GdAuPb (F-43m): theory against experiment

Volume
- calculated, r2SCAN: 26.67 Å³/atom
- calculated, PBE: 27.46 Å³/atom
- lab: 25.91 Å³/atom (diffraction)